| compound | space group | case | expt. | theory | remark | result |
|---|---|---|---|---|---|---|
| BaAuSn | P63/mmc | +1.5% biaxial strain in the (11-20) plane | - | HSE06 | - | volume 33.0 Å³ per atom |
| BaAu2GaGe | I-4m2 | -1.5% biaxial strain in the (110) plane | - | rev-vdW-DF2 | - | density of states within about 0.2 eV of the Fermi energy 0.467 states/eV per atom; strain energy 2.113 meV per atom; half-trace of the in-plane stress tensor (compression negative) -0.974 GPa |
| MgGa2O4 | Cmcm | - | - | HSE06 | - | maximum phonon frequency at Γ (simulation cell) 726.4 1/cm |
| Ga2B4As3Sb3 | P3m1 | +1% biaxial strain in the (0001) plane | - | M08-SO | - | computed minimum direct band gap 3.008 eV |
| BeTlAlSe4 | I-4 | - | - | r2SCAN | - | electron effective mass 0.17 m0 |
| CrCuSi2Te6 | R3 | - | - | rVV10 | - | E_form -0.02 eV/atom |
| ReMo2S5Te | Cm | - | - | BEEF-vdW | - | volume 20.4 Å³ per atom |
| LuOs2Al2B | P4/mmm | - | - | PET-OMat-S (machine-learned potential) | - | E_form -0.46 eV/atom |
| rhombohedral Bi2Se3 | - | +2.4% uniaxial strain along [11-20], other dimensions held | - | optB88-vdW | - | strain energy 3.966 meV per atom; uniaxial stress (tension positive) 1.819 GPa |
| AgAl2O3I | Cm | - | - | PBEsol | - | volume 15.7 Å³ per atom |
| Al4S4TeSe | Imm2 | - | - | PBEsol | - | average electronic part of the relative permittivity 5.413; static refractive index n(0) averaged over directions 2.326 |
| SrZrO2S | P4mm | - | - | r2SCAN | - | computed E_gap 3.50 eV |
| Sr2SbAsH2 | Pm | - | - | SevenNet-0+D3(BJ) (machine-learned potential) | doubtful: it relaxed to a cell whose proportions differ from the given one's by over 8% | volume 23.4 Å³ per atom |
| hexagonal La2O3 | - | +1.5% uniaxial strain along [11-20] | unstrained La2O3 (P-3m1): electronic permittivity = 4 (refractive index squared), refractive index = 2.03 (at 589 nm, only one index listed) | PBEsol | - | lowest optical phonon frequency at Γ (imaginary shown as negative) 103.2 1/cm; average electronic part of the relative permittivity 4.890; static refractive index n(0) averaged over directions 2.211 |
| cubic diamond (C) | - | +4.5% shear strain between [110] and [001] | unstrained C (Fd-3m): thermal conductivity = 2200 W/(m K) (300 K) | PBEsol | - | lowest optical phonon frequency at Γ (imaginary shown as negative) 1247 1/cm; average lattice thermal conductivity at room temperature 2227 W/(m K); isotopically pure lattice thermal conductivity κ_pure at room temperature, averaged over x, y and z 3064 W/(m K) |
| TmBi2O4Br | P4/mmm | -0.75% biaxial strain in the (001) plane | unstrained TmBi2O4Br (P4/mmm): volume = 16.95 Å³/atom (diffraction) | MACE-MPA-0 (machine-learned potential) | - | volume 17.4 Å³ per atom |
| LiSrP | R-3m | - | - | HSE06 | - | computed E_gap 2.05 eV |
| KIrS2 | R-3m | - | - | r²SCAN+D3(BJ)-ATM | - | E_form -0.96 eV/atom |
| Ba2GaNbO6 | Fm-3m | - | - | PBEsol | without LO-TO splitting | highest optical phonon frequency at Γ 767 1/cm |
| Hg4ZnS5 | I-4m2 | +1% uniaxial strain along [100] | - | r²SCAN+D3(BJ) | - | volume 24.3 Å³ per atom |
| Hg3ZnSe2STe | Cm | - | - | Stillinger-Weber (force field) | - | volume 27.3 Å³ per atom |
| WFe2Ni | P4/mmm | - | - | PBEsol | - | longitudinal acoustic velocity (polycrystalline average) 5.607 km s⁻¹; aggregate shear-wave velocity V_S 3.110 km s⁻¹; Debye temperature from elastic constants 457.8 K |
| Mg2RuGa3 | R-3m | - | - | r²SCAN+D3(BJ)+SOC | - | density of states within about 0.2 eV of the Fermi energy 0.358 states/eV per atom |
| La2Pt2SbP | P3m1 | - | - | PBEsol | - | E_form -1.24 eV/atom |